Simulation summary

With GGA-PBE, we obtain for Al₃Rh₄Fe in Im3̄m a largest atomic moment of 3.10 μB, a magnetisation of 0.00 T, a size of the spin polarisation at Fermi level of 0.0 % and a lead of parallel spins over the best other order of -132 meV per magnetic atom.

With r²SCAN, we obtain for CaAuSn in Imm2 a net magnetic moment of 0.00 μB per atom.

Calculations on cubic potassium hexafluoroantimonate(V) with G0W0 with spin-orbit coupling yield a computed band gap of 10.71 eV.

When RbF (Fm-3m) is measured, the volume is 22.43 Å³/atom (diffraction). With GGA-PBE, we obtain for B1 rubidium fluoride a volume of 23.7 Å³ per atom.

Calculations on RbAlS2 in C2 with r2SCAN+rVV10 yield a net magnetic moment of 0.00 μB per atom.

Calculations on wolframite indium orthotantalate with r²SCAN yield a density of 8.24 g/cm³, an energy above competing phases of -58 meV/atom and a cohesive energy of 6.25 eV/atom.

Calculations on OsTiSi in P6₃/mmc with GGA-PBE yield a net magnetic moment of 0.00 μB per atom.

Calculations on Ga₂Mn₂Se₅ in P3̄m1 with r2SCAN+rVV10 yield a formation energy of -0.79 eV per atom.

Calculations on VMgF₄ in Cmmm with r2SCAN+U yield a net magnetic moment of 0.00 μB per atom.

With r²SCAN, we obtain for MnRhGe in Ima2 a density of 8.68 g/cm³, an energy above competing phases of -81 meV/atom, a cohesive energy of 4.71 eV/atom and a states at Fermi level of 0.37 per eV per atom.

With r²SCAN, we obtain for Ba2CuTeO6 in I4/mmm a density of 6.85 g/cm³, an energy above competing phases of 7 meV/atom and a cohesive energy of 4.73 eV/atom.

In the lab, CaGeO3 (Pnma) shows a volume of 10.32 Å³/atom (diffraction). Calculations on CaGeO₃ (calcium metagermanate) in Cmcm with HSE06 yield a volume of 14.4 Å³ per atom.

Calculations on L12 InPt₃ in Pm3̄m with GGA-PBE yield a net magnetic moment of 0.00 μB per atom.

With r2SCAN+rVV10, we obtain for Mg7Bi5 in R-3m a density of 6.09 g/cm³, a cohesive energy of 2.38 eV/atom and a states at Fermi level of 0.258 per eV per atom.

Experimentally, HgCuSBr (Pmma) has a volume of 23.77 Å³/atom (diffraction). With GGA-PBE, we obtain for HgCuSBr in Pmma a volume of 25.0 Å³ per atom.

Calculations on Au₂KCsS₄ in P4/mnc with HSE06 yield a computed least direct gap of 2.52 eV.